Formula	Space group	Case	experiment	Functional	Remark	Result
monoclinic SnTeS<sub>4</sub>	C2/m, No. 12	two-dimensional crystal, thickness of 3 layers	-	DFT (LDA)	-	EA 5.35 eV
Sr3NiAg	C2/m	(110) surface, 12.0 Å film	-	SCAN+rVV10	-	work function φ 2.69 eV
double perovskite Ba<sub>2</sub>NiOsO<sub>6</sub>	-	-	ordered moment = 2.13 μB (for Ni, 5 K, neutron powder diffraction in 45 kOe)	TM	-	density of states N(E) averaged over approximately E<sub>F</sub> ± 0.4 eV 0.370 states/eV per atom; spin polarisation near the Fermi level 84.27 %; largest on-site spin moment 1.692 Bohr magnetons
triclinic V<sub>2</sub>Ni<sub>8</sub>AlGa	P-1, No. 2	-	-	PET-OMat-S (machine-learned potential)	-	volume per atom 11.5 A^3/atom
rhombohedral MnPt<sub>2</sub>Al<sub>4</sub>	R-3m, No. 166	neutral Al interstitial, 28-site supercell, all Δμ = 0 relative to the elemental phases	-	MS-PBEl	doubtful: it includes the strain energy of another functional's geometry	defect formation enthalpy ΔH<sub>f</sub> 1.60 eV
monoclinic AgRhF<sub>4</sub>	P2<sub>1</sub>/c, No. 14	-	-	DFT-HSE06	-	calculated width of the largest electronic gap close to E<sub>F</sub> 2.495 eV; calculated HOMO-LUMO energy gap ΔE<sub>HL</sub> 2.495 eV
La2SeF2Cl2	R-3m	neutral La vacancy, 28-atom cell	-	r²SCAN+D3(BJ)	doubtful: the cell, or its vacuum, may be too small for this result	calculated width of the largest electronic gap close to E<sub>F</sub> 1.660 eV; calculated HOMO-LUMO energy gap ΔE<sub>HL</sub> 0.471 eV
orthorhombic Ba<sub>2</sub>Au<sub>3</sub>Si	Pmm2, No. 25	neutral O in an interstitial position, calculated in a cell of 24 atoms	-	DFT-PBEsol	-	density of states N(E) averaged over approximately E<sub>F</sub> ± 0.4 eV 0.420 states/eV per atom
trigonal ScHf<sub>2</sub>B<sub>6</sub>	P-31m, No. 162	Zr-on-Hf substitution, 1 of 12 replaced	-	DFT-HSE06	doubtful: it includes the strain energy of another functional's geometry	energy of substitution 0.06 eV
CoTeS2	R-3m	neutral Co-on-S antisite, 28-atom cell	-	DFT-r2SCAN	-	density of states N(E) averaged over approximately E<sub>F</sub> ± 0.4 eV 0.387 states/eV per atom
tetragonal PuMn<sub>2</sub>Si<sub>2</sub>	I4/mmm, No. 139	-	-	DFT (LDA)	-	total magnetic moment per atom 1.59 μ_B/atom
MnPt2Al	-	(110) film, about 12 Å thick, with Zn for the outermost Al	-	DFT-HSE06	-	work function φ 4.48 eV
(110)-oriented B2 BeCu surface	-	film 15.1 angstroms in thickness	-	DFT-r2SCAN	-	specific surface energy 2.02 J/m^2
rhombohedral PtPdAgB	R3m, No. 160	-	-	DFT-HSE06	-	density of states N(E) averaged over approximately E<sub>F</sub> ± 0.2 eV 0.171 states/eV per atom; average band velocity magnitude at E<sub>F</sub> 9.140 10⁵ m/s
rhombohedral MgNi<sub>4</sub>O<sub>8</sub>	R-3m, No. 166	N-on-O substitution (3-fold site), N doping level: 3.12%	-	DFT-PBEsol	-	calculated HOMO-LUMO energy gap ΔE<sub>HL</sub> 0.000 eV
(100)-oriented monoclinic Ti<sub>4</sub>CO<sub>5</sub> surface	C2/m, No. 12	film 12.2 angstroms in thickness	-	DFT-r2SCAN	-	work function φ 3.28 eV